hexagonal TaCrN2 (No. 187) / PBEsol / formation energy -0.88 eV/atom
rhombohedral ordered Sc0.8In0.2N (No. 166) / BLYP / electron effective mass 0.41 m_e
cubic ordered Zn2Sn0.5Si0.5O4 (No. 216) / rigid-ion Morse (force field) / volume 10.5 Å³/atom
orthorhombic VWC (No. 31), uniaxial [100] strain of -0.8% / PBEsol / calculated band gap 0.00 eV
orthorhombic ordered Mg0.5Zn0.5O (No. 31), +0.8% (001) biaxial strain / rigid-ion Morse (force field) / energy relative to the unstrained cell 0.642 meV/atom / mean in-plane stress, positive in tension 1.047 GPa
NiSi (Pmmn), -2.25% uniaxial strain along [100], other dimensions held / LDA (remark: without LO-TO splitting) / highest zone-center phonon 437 cm-1 [experiment: NiSi (Pnma): highest zone-centre phonon 398 cm⁻¹ (film, Raman scattering at room temperature)]
Mn2SbPSe6, sheet / PBEsol (remark: not the ground state; doubtful) / work function 4.42 eV
monoclinic MgGeO3 (No. 8), uniaxial [100] strain of +1% / r2SCAN (remark: doubtful) / hole mass (harmonic mean over directions) 3.986 m_e
wurtzite InSb (No. 186), shear strain of +2.25% between the [0001] and [11-20] directions / r2SCAN / lowest optical phonon at the zone centre (negative if imaginary) 31.64 cm⁻¹
orthorhombic HfTiN (No. 65), +1.5% (001) biaxial strain / LAK / density of states within about 0.2 eV of the Fermi level 0.415 states/eV per atom
trigonal ordered Sn0.5Ge0.25Si0.25 (No. 156), +0.75% (0001) biaxial strain / PET-OMAD-S (machine-learned potential) / lowest optical phonon at the zone centre (negative if imaginary) 43.74 cm⁻¹
trigonal ordered Ga0.5In0.5As0.5Sb0.5 (No. 156), +0.75% (0001) biaxial strain / PET-OMAD-S (machine-learned potential) / volume 28.7 Å³/atom
cubic MgTe (No. 225), NaCl-type starting structure / GW (G₀W₀@PBE) / calculated band gap 1.22 eV [experiment: MgTe (zincblende, F-43m): band gap 3.4 eV (direct, low temperature)]
Nb2CN (P4/mmm) / r2SCAN / volume 11.0 Å³/atom
Ta2AlGe (Immm) / PET-OMAD-S (machine-learned potential) / formation energy -0.15 eV/atom
orthorhombic ZrTaSi2 (No. 25) / PET-MAD-S 1.6 (machine-learned potential) (remark: doubtful: it relaxed to a cell whose proportions differ from the given one's by over 8%) / formation energy -0.39 eV/atom
tetragonal Sn2TiSiO8 (No. 119) / PBEsol / volume 11.4 Å³/atom
rhombohedral Cs2HfCl3I3 (No. 160) / SevenNet-l3i5 (machine-learned potential) / formation energy -1.73 eV/atom
trigonal InAlBN3 (No. 156) / PBEsol (remark: doubtful: it includes the strain energy of another functional's geometry) / formation energy -0.42 eV/atom
monoclinic ordered InTe0.5Se0.5 (No. 8), uniaxial [100] strain of -1.6% / PBE+D4 / volume 32.3 Å³/atom
hexagonal GaN (No. 194) / PET-OMAD-S+D3(BJ) (machine-learned potential) / volume 9.4 Å³/atom [experiment: GaN (P63mc): volume 11.52 Å³/atom (diffraction)]
Na4LiF5 (I4/mmm) / r2SCAN / formation energy -2.96 eV/atom
cubic YCu2Er (No. 225), lattice fixed to that of YCu2In / r2SCAN / bulk modulus 122 GPa
monoclinic FeNi2P2O8 (No. 14) / PBE+U / lattice constant a 4.894 Å / lattice constant b 9.414 Å / lattice constant c 8.056 Å / β of the conventional cell 126.7 °
monoclinic La2YAlO6 (No. 6) / PBE / density 4.711 g/cm³ / mean distance to the nearest neighbour 2.054 Å / lattice constant a 5.896 Å / lattice constant b 3.865 Å / lattice constant c 8.115 Å / β of the conventional cell 111.0 °
hexagonal LaVSe4 (No. 187) / LDA (remark: doubtful) / density of states at the Fermi level 0.781 states/eV per atom
NbSnSe2Te2, ultrathin sheet, both in-plane lattice constants changed by +4.8% / revPBE / calculated band gap 0.00 eV
zinc-blende InP (F-43m), -2% uniaxial strain along [111] / PET-MAD-S 1.6+D3(BJ) (machine-learned potential) / volume 25.1 Å³/atom [experiment: unstrained InP (F-43m): volume 25.03 Å³/atom (diffraction)]
wurtzite CdSe / Stillinger-Weber (force field) / shear modulus (Hill average) 31.29 GPa / Young's modulus (Hill average) 78.56 GPa / elastic constant C11 97.10 GPa / elastic constant C12 33.84 GPa / elastic constant C13 29.65 GPa / elastic constant C33 101.3 GPa [experiment: shear modulus 15 GPa (polycrystal, 298 K), Young's modulus 42 GPa, C11 74.1 GPa (hexagonal, single crystal, constant electric field), C12 46.1 GPa (wurtzite), C13 39.26 GPa (single crystal, 298 K), C33 84.3 GPa]
tetragonal ordered MgSn0.5Si0.5N2 (No. 82), -3% (100) biaxial strain / PBEsol / hole mass (harmonic mean over directions) 0.979 m_e / energy relative to the unstrained cell 16.30 meV/atom / mean in-plane stress, positive in tension -7.356 GPa
rhombohedral AlBiFe2O6 (No. 146) / PBEsol / magnetic moment 0.60 μB/atom
monoclinic HfO2 (No. 14), +1.2% (001) biaxial strain / r2SCAN / volume 11.5 Å³/atom [experiment: unstrained HfO2 (P21/c): volume 11.53 Å³/atom (diffraction)]